Computed values

Crystal & Space group & System & Theory & Remark & Calculated band gap [eV] & experimental value \\
\hline
GaAl2NP2 & P3m1 & - & PBE0 & - & 1.51 & - \\
trigonal Bi$_3$GeScSe$_7$ & P3m1, trigonal & - & GLLB-SC & - & 1.29 & - \\
rocksalt sodium bromide & Fm-3m, cubic & - & GW (G₀W₀@PBE) & - & 6.66 & band gap 7.5 eV (NaCl structure) \\
KBiZr2O6 & P4/mmm & - & HSE06@PBE & - & 3.42 & - \\
rhombohedral CdPbSSe & R3m, rhombohedral & biaxial ε$_∥$ = +1.6%, (0001) plane & HSE06 hybrid DFT & - & 1.04 & - \\
SnHgBi$_{4}$Te$_{8}$ & - & freestanding sheet & PBEsol+D3(BJ) & - & 0.19 & - \\
tetragonal BaFe$_2$O$_6$Sn & P4/mmm, tetragonal & under 1.5 GPa pressure & DFT (PBE) & - & 0.00 & - \\
orthorhombic PtSiZr & Pnma, orthorhombic & - & PBE0+D3(BJ)-ATM & - & 0.00 & - \\
CdHgSSe & P3m1 & - & RPBE & doubtful: so small a gap may close between the k-points & 0.05 & - \\
hcp lanthanum & P6$_3$/mmc, hexagonal & - & AM05 & - & 0.00 & La (Fm-3m): band gap 0 eV (a metal, no gap) \\
Pb2CaI6 & P3m1 & +1.5% biaxial strain in the (0001) plane, other dimensions held & r²SCAN+D3(BJ) & - & 2.73 & - \\
rhombohedral AlGa$_2$O$_6$Sc & R3, rhombohedral & - & GW (G₀W₀@PBE) & - & 5.51 & - \\